First-principles data

Q: What does DFT-LDA give for a nanosheet of Mn2AsPS6 (biaxial in-plane strain ε = +1.5%)?
A: The largest single-site spin moment (m_max) is 3.666 μB.

Task: estimate the r2SCAN meta-GGA result for Tl2As2SnS6 [P-3] (under biaxial strain of -1.2% in the (0001) plane).
Answer: cell parameter a 6.634 Å, c 7.377 Å, mass density 5.136 g/cm^3, average distance from each atom to its closest neighbor 2.445 Å, d_min(S–first shell) 2.246 Å and maximum first-shell S–neighbour separation r_max 2.246 Å
In experiments on unstrained Tl2As2SnS6 (P-3), a = 6.706 Å (single crystal, 293 K, single-crystal X-ray diffraction). In experiments on unstrained Tl2As2SnS6 (erniggliite, P-3), the density is 5.24 g/cm³ (X-ray density).

Task: estimate the MACE-MPA-0 (machine-learned potential) result for germanium monosulfide [R3m].
Answer: VRH shear modulus G 20.29 GPa, polycrystalline Young's modulus (Hill) 53.01 GPa, elastic stiffness coefficient c11 90.14 GPa, elastic stiffness coefficient c12 32.66 GPa, elastic stiffness coefficient c13 37.61 GPa and elastic stiffness coefficient c33 43.57 GPa

Q: What does DFT-LDA give for ilmenite-type MgGeO3 [R-3] (+0.75% uniaxial strain along [11-20])?
A: The me* is 0.35 mₑ.

Task: estimate the DFT (PBEsol) result for monoclinic indium germanate (at p = 5 GPa).
Answer: computed band gap Eg 1.95 eV
Measurements on In2Ge2O7 (C2/m) at ambient pressure find a band gap of 4.43 eV.

Task: estimate the r2SCAN meta-GGA result for Fe3CoPt4Ni4 [Pmm2] (remark: doubtful: it includes the strain energy of another functional's geometry).
Answer: formation energy -0.22 eV atom⁻¹

Task: estimate the EAM (force field) result for Fe3Co5 [Pmm2] ([001] axis strained by +1.5%, remaining dimensions unchanged).
Answer: strain energy per atom 2.542 meV atom⁻¹ and uniaxial stress (+ tensile, − compressive) 4.730 GPa

Task: estimate the r2SCAN meta-GGA result for VTaNbC3 [P3m1].
Answer: DOS near EF (about ±0.2 eV) 0.396 states/eV per atom

Q: What does rev-vdW-DF2 give for Ge2SbGaTe5 [P3m1] (under biaxial strain of +0.8% in the (0001) plane)?
A: The DOS near EF (about ±0.2 eV) is 0.278 states/eV per atom, the strain energy per atom is 0.662 meV atom⁻¹ and the direction-averaged in-plane stress σip (positive for tension) is 0.514 GPa.

Q: What does HSE06@PBE give for ordered Ge0.25Si0.75O2 [P312] (P312 ordered phase, 38% dissimilar pairs)?
A: The computed band gap Eg is 6.35 eV.

Task: estimate the r2SCAN meta-GGA result for Ca5Co3Ge4O16 [P-1].
Answer: largest single-site spin moment (m_max) 2.700 μB

Q: What does HSE06 hybrid DFT give for ordered Hf0.5Ti0.5O2 [I-4m2]?
A: The computed band gap Eg is 3.72 eV.
Measurements on Hf0.5Ti0.5O2 (orthorhombic, Pbcn) find an optical gap of 3.42 eV (film, annealed, indirect allowed transition, XPS Hf:Ti 0.38:0.62, optical absorption).